Calculated properties

compound, space group, case, method, remark, result, measured
SrSnTi2O6, P4/mmm, -, MACE-MPA-0 (machine-learned potential), -, lowest zone-centre optic mode frequency (negative when imaginary) -173.4 1/cm, -
monoclinic Pt2Pd2GeSi3, Pm, -, PET-OMat-S (machine-learned potential), -, bulk modulus K 149 GPa, -
orthorhombic Cd3F2Br2Cl2, Fmmm, -0.5% strain applied along the [001] axis, PBE, -, longest F bond length in the first coordination shell 2.156 angstrom; average strain perpendicular to the loading direction 0.132 %, -
orthorhombic HfAl2SrO6, Imm2, "ε_biax = +1.6% in the (001) plane, all other strains zero", PBE, -, "hole effective mass (harmonic mean over directions) 1.196 m_0; strain energy Es 5.256 meV/atom; average in-plane normal stress (+ tensile, − compressive) 5.167 GPa", -
trigonal ZnHgSe2, P3m1, +1% strain applied along the [0001] axis, PBEsol, -, average strain perpendicular to the loading direction -0.322 %, -
orthorhombic WHfO5, Pmm2, under biaxial strain of +1% in the (001) plane, r2SCAN, -, "strain energy Es 3.808 meV/atom; average in-plane normal stress (+ tensile, − compressive) 4.577 GPa", -
Mo2SeTe3, -, sheet, PBE, doubtful, electron affinity 3.96 eV, -
tetragonal V2SnCGe2, I-4m2, -, AM05, -, density of states within about 0.2 eV of the Fermi energy 0.647 states/eV per atom, -
Sn2Si5C2Ge5, R3m, -2% uniaxial strain along [0001], PET-MAD-S 1.6 (machine-learned potential), -, volume 19.6 Å3/atom, -
trigonal Bi2Mg2Yb, P-3m1, under biaxial strain of +2.4% in the (0001) plane, PBE, -, volume 31.1 Å3/atom, "unstrained Bi2Mg2Yb (P-3m1): volume = 29.57 Å³/atom (173 K, diffraction)"
tetragonal VNb2Ti2N5, I4mm, -, PBEsol, -, ΔEf -1.49 eV atom⁻¹, -
tetragonal Ta2Si, I4/mcm, -, PET-OMat-S (machine-learned potential), -, volume 16.2 Å3/atom, -
tetragonal SnSi4C5, I-4m2, -, PBE, -, bulk modulus K 191 GPa, -
WNbO4, Cmmm, -, CHGNet 0.3.0 (machine-learned potential), doubtful: it relaxed to a cell whose proportions differ from the given one's by over 8%, volume 12.6 Å3/atom, -
A15 AuNb3, -, +1.5% strain applied along the [110] axis, PBEsol, -, volume 17.3 Å3/atom, unstrained AuNb3 (Pm-3n): volume = 17.56 Å³/atom (diffraction)
tetragonal TiHfN2F2, P-4m2, -, revPBE, -, ΔEf -2.18 eV atom⁻¹, -
rutile GeO2, P42/mnm, "+1.5% biaxial strain in the (001) plane, other dimensions held", rigid-ion Morse (force field), -, "strain energy Es 7.652 meV/atom; average in-plane normal stress (+ tensile, − compressive) 8.271 GPa", -
HfZrO4, -, sheet, PET-MAD-S 1.6 (machine-learned potential), without LO-TO splitting, highest optical phonon frequency at Γ 655 1/cm, -
monoclinic Sc2GeSnO7, Cm, -, MS2, -, theoretical band gap 3.94 eV, -
SnSSe, -, sheet, vdW-DF2, -, electron affinity 5.91 eV, -
hcp Hf, P63/mmc, +0.75% biaxial strain in the (10-10) plane, LDA, -, density of states within about 0.2 eV of the Fermi energy 0.837 states/eV per atom; average Fermi velocity 3.778 10⁵ m/s, -
zinc-blende CdSe, F-43m, -, PBEsol, -, bulk modulus K 52 GPa, CdSe (P63mc): bulk modulus = 55 GPa
15R-ZnS, -, +1% strain applied along the [1-100] axis, PBE, -, average strain perpendicular to the loading direction -0.281 %, -
WMoO6, P21/m, -, PBEsol, doubtful: the gap is so narrow that the bands may be crossed or inverted, theoretical band gap 0.02 eV, -